Calculated properties

| crystal | space group | case | method | remark | result | measured |
|---|---|---|---|---|---|---|
| PtSi$_{4}$Ti$_{3}$ | No. 6 | neutral titanium vacancy (site 2 of 3), 32-atom host supercell | r²SCAN | - | N(E) within ~0.4 eV of E$_{F}$ 0.526 states/eV per atom | - |
| Ge$_{2}$HfTa$_{2}$Ti | No. 107 | - | GGA-PBEsol | - | incompressibility 163 GPa | - |
| S$_{6}$Y$_{5}$ | No. 12 | - | MACE-MPA-0 (machine-learned potential) | - | incompressibility 68 GPa | - |
| Co$_{3}$Ni$_{2}$Pd (101) surface | No. 123 | thickness t = 4.9 Å | HISS | - | magnetic moment per atom 1.4 μB/atom | - |
| Hf$_{2}$Mn$_{2}$S$_{8}$Zr | No. 5 | - | r²SCAN | - | magnetic moment per atom 0.8 μB/atom | - |
| Ag2ClBr | Fmm2 | (010) surface, 17.7 Å film | GGA-PBEsol | - | surface formation energy 0.1 J/m² | - |
| O1-nickel dioxide | No. 164 | zinc substitutional on nickel, 5.56% Zn doping | RS-DDH | - | theoretical energy gap between occupied and unoccupied states 0.981 eV; total magnetic moment per cell 2 μ_B; maximum local spin moment 0.307 μ_B | - |
| CuDySb$_{2}$ | No. 129 | - | rMS-RPBEl | - | magnetic moment per atom 1.2 μB/atom | - |
| Al$_{3}$As$_{3}$GaSb (11$\bar{2}$0) surface | No. 156 | thickness t = 8.2 Å | r²SCAN | - | EA 3.8 eV | - |
| MgCd3Te4 | Cm | (010) surface, 11.5 Å film | r2SCAN+D3(BJ)-ATM | doubtful: it includes the strain energy of another functional's geometry | surface formation energy 0.3 J/m² | - |
| UFeAs2 | P4/nmm | - | TM | - | magnetic moment per atom 0.3 μB/atom | - |
| Ni2SnO4 | Fd-3m | - | PBEsol+U | - | maximum local spin moment 1.734 μ_B | - |
| CoFe$_{8}$ | No. 139 | neutral iron vacancy (next to 2 Co and 6 Fe), 27-atom supercell, Fe-rich conditions | GGA-PBEsol | - | E$_{form}$ 2.4 eV | - |
| Ag$_{4}$Ba$_{2}$GeSn$_{3}$ | No. 115 | neutral native germanium interstitial, 30-atom cell, chemical potentials of the pure elements | HSE | doubtful: it includes the strain energy of another functional's geometry | E$_{form}$ 1.7 eV | - |
| GeTi$_{2}$ (101) surface | No. 140 | thickness t = 7.8 Å | GGA-PBEsol | - | electron work function 3.7 eV | - |
| USbTe | P4/nmm | neutral Sb vacancy, 24-atom cell | GGA-PBEsol | - | N(E) within ~0.4 eV of E$_{F}$ 2.257 states/eV per atom; DOS spin polarization near E$_{F}$ 86.78 %; maximum local spin moment 2.325 μ_B | - |
| KPZn (11$\bar{2}$0) surface | No. 187 | thickness t = 6.0 Å | GGA-PBEsol | - | theoretical E$_{g}$ (direct) 1.018 eV | - |
| CrNi$_{5}$ | No. 189 | - | MEAM (force field) | - | elastic stiffness c44 62.74 GPa; Poisson's ratio (Voigt–Reuss–Hill average) 0.311; speed of sound (longitudinal, polycrystalline) 5.821 km/s; isotropic aggregate V$_{S}$ 3.050 km/s; θ$_{D}$^el 455.8 K | - |
| FO$_{3}$SeY | No. 14 | - | DFT-LDA | doubtful: it includes the strain energy of another functional's geometry | E$_{form}$ -2.7 eV atom⁻¹ | - |
| CaMg2Zn9 | C2/m | neutral Ca-on-Mg antisite, 36-atom cell, from the pure elements | BEEF-vdW | doubtful: it includes the strain energy of another functional's geometry | E$_{form}$ -0.1 eV | - |
| BiCo$_{2}$MgO$_{6}$ | No. 146 | neutral cobalt vacancy (site 1 of 2), 40-atom host supercell | r2SCAN+rVV10 | - | N(E) within ~0.4 eV of E$_{F}$ 0.173 states/eV per atom | - |
| HfZrAuAg | P4mm | (110) surface, 12.2 Å film | HSE | - | N(E) within ~0.2 eV of E$_{F}$ 0.474 states/eV per atom | - |
| Ca2PdCuAl4 | Amm2 | (010) surface, 8.3 Å film | MACE-MPA-0 (machine-learned potential) | - | surface formation energy 1.1 J/m² | - |
| Mg3Nb6O11 | P-3m1 | - | GGA-PBEsol | - | a-axis length 6.019 Å; c 7.464 Å | a = 6.042, c = 7.468 Å (diffraction) |
| C$_{4}$OTi$_{5}$ (001) surface | No. 71 | thickness t = 15.2 Å | BEEF-vdW | - | electron work function 3.8 eV | - |
| Ca$_{2}$Ga$_{4}$SnZn$_{3}$ | No. 21 | cadmium substitutional on zinc (8-fold site), 1/9 substitution | r²SCAN | - | N(E) within ~0.4 eV of E$_{F}$ 0.232 states/eV per atom | - |
| Br$_{2}$Cl$_{2}$CuRb$_{2}$ | No. 64 | - | GGA-PBEsol | - | V/N 29 Å3/atom | volume 30.52 Å³/atom (diffraction) |
| B$_{2}$Co$_{3}$Mn | No. 42 | neutral manganese antisite on the cobalt site (next to 4 B, 7 Co and 4 Mn), 36-atom host supercell | GGA-PBEsol | - | N(E) within ~0.4 eV of E$_{F}$ 0.877 states/eV per atom; DOS spin polarization near E$_{F}$ -15.40 %; total magnetic moment per cell 29.85 μ_B; maximum local spin moment 2.122 μ_B | - |
| orthorhombic CuGeO3 | Pmma | - | TM | - | theoretical VBM–CBM gap 0.5 eV | band gap 3.5 eV (orthorhombic chain germanate, optical absorption) |
| Mg$_{4}$Pt$_{2}$Y | No. 136 | neutral interstitial boron atom, 28-atom cell, chemical potentials of the pure elements | GGA-PBEsol | - | E$_{form}$ 0.9 eV | - |
| AgRu$_{5}$Y$_{6}$ | - | (001)-oriented film, ≈7-Å-thick layer, film plane {110} in the underlying cubic frame, outermost Ru exchanged for Os | HSE | - | N(E) within ~0.2 eV of E$_{F}$ 0.719 states/eV per atom | - |
| Pt$_{7}$S$_{8}$Sb | No. 1 | distant pair | DFT-LDA | doubtful: it includes the strain energy of another functional's geometry | pair interaction energy (negative = attractive) 0.534 eV | - |